{"formula": "SnTiS4", "case": "(110) thin film, ca. 8 Å thick, in the ordered crystal's own setting, outermost S sites occupied by Se", "xc": "HSE06", "calculated minimum vertical band gap [eV]": 1.352}
{"formula": "rhombohedral In2O3", "case": "(0001) face, film 4.8 angstroms in thickness", "xc": "HSE06@PBE", "calculated minimum vertical band gap [eV]": 2.659, "experiment": "bulk In2O3 (cubic bixbyite, Ia-3): band gap = 2.9 eV"}
{"formula": "Bi2Sb4Se6Te3", "sg": "C2/m", "xc": "r2SCAN", "calculated minimum vertical band gap [eV]": 0.632}
{"formula": "ZrSiC2", "sg": "R3m", "case": "(11-20) face, film 6.6 angstroms in thickness", "xc": "LDA", "calculated minimum vertical band gap [eV]": 0.757}
{"formula": "rock-salt NaCl", "sg": "Fm-3m", "case": "(110) surface, 15.8 Å film", "xc": "HSE06@PBE", "calculated minimum vertical band gap [eV]": 5.686, "experiment": "bulk NaCl (Fm-3m): band gap = 9.0 eV (approximate, optical absorption)"}
{"formula": "diamond (C)", "case": "(111) face, H-capped slab of thickness 6.2 Å", "xc": "HSE06@PBE", "calculated minimum vertical band gap [eV]": 3.669, "experiment": "bulk C (diamond, Fd-3m): smallest direct gap = 7.3 eV (298 K)"}
{"formula": "Si3H", "sg": "P-3m1", "xc": "WC", "calculated minimum vertical band gap [eV]": 1.286}
{"formula": "MgZnSSe", "sg": "P3m1", "case": "(11-20) surface, 7.9 Å film", "xc": "PBE0@PBE", "calculated minimum vertical band gap [eV]": 4.416}
{"formula": "scheelite WCaO4", "xc": "HSE06@PBE", "calculated minimum vertical band gap [eV]": 5.838}
{"formula": "baddeleyite-type TaNO", "case": "(010) face, film 7.5 angstroms in thickness", "xc": "HSE06@PBE", "calculated minimum vertical band gap [eV]": 1.724, "experiment": "bulk TaNO (P21/c): smallest direct gap = 2.67 eV (powder, optical)"}
{"formula": "4H-SiC", "case": "(10-10) face, H-capped slab of thickness 10.7 Å", "xc": "HSE06@PBE", "calculated minimum vertical band gap [eV]": 3.572, "experiment": "bulk SiC (cubic, F-43m): smallest direct gap = 6.0 eV (300 K)"}
{"formula": "CsKBr2", "sg": "P-3m1", "case": "(11-20) surface, 9.4 Å film", "xc": "HSE06@PBE", "calculated minimum vertical band gap [eV]": 5.154}
{"formula": "GaAl2Sb3", "sg": "P3m1", "case": "(11-20) surface, 4.3 Å film", "xc": "r²SCAN+rVV10", "calculated minimum vertical band gap [eV]": 1.650}
{"formula": "PbCdTe2", "sg": "R-3m", "case": "(11-20) surface, 11.2 Å film", "xc": "RPBE", "remark": "doubtful: the gap is so narrow that the bands may be crossed or inverted", "calculated minimum vertical band gap [eV]": 0.180}
{"formula": "V2CdO6", "sg": "C2/m", "case": "(010) face, film 7.2 angstroms in thickness", "xc": "HSE06", "calculated minimum vertical band gap [eV]": 4.360}
{"formula": "Y2GaInN4", "sg": "R-3m", "case": "(11-20) surface, 8.4 Å film", "xc": "revPBE", "calculated minimum vertical band gap [eV]": 0.897}
{"formula": "ScInO3", "sg": "C2/m", "case": "(100) face, film 11.5 angstroms in thickness", "xc": "LDA", "calculated minimum vertical band gap [eV]": 2.066}
{"formula": "SiGe3", "sg": "Imm2", "case": "(010) face, H-capped slab of thickness 13.1 Å", "xc": "HSE06", "calculated minimum vertical band gap [eV]": 1.064}
{"formula": "LiNaSiH6", "sg": "F-43m", "case": "(110) face, film 7.5 angstroms in thickness", "xc": "LDA", "calculated minimum vertical band gap [eV]": 1.418}
{"formula": "Sn2GeS2Se4", "sg": "Cm", "case": "two-dimensional (2D) nanosheet, N = 2 layers", "xc": "r²SCAN+D3(BJ)", "calculated minimum vertical band gap [eV]": 0.539}
{"formula": "AlIn2As3", "sg": "I-4m2", "case": "(100) face, film 4.2 angstroms in thickness", "xc": "PBE", "calculated minimum vertical band gap [eV]": 1.601}
{"formula": "InB2N3", "sg": "R-3c", "case": "two-dimensional (2D) nanosheet, 1 monolayer", "xc": "HSE06@PBE", "calculated minimum vertical band gap [eV]": 4.331}
{"formula": "NbVO5", "sg": "Cm", "case": "(010) surface, 7.4 Å film", "xc": "PBEsol", "calculated minimum vertical band gap [eV]": 1.992}
{"formula": "beta-Si3N4", "sg": "P63/m", "case": "(0001) face, film 7.3 angstroms in thickness", "xc": "HSE06", "calculated minimum vertical band gap [eV]": 3.257, "experiment": "bulk Si3N4 (Fd-3m): band gap = 5.05 eV"}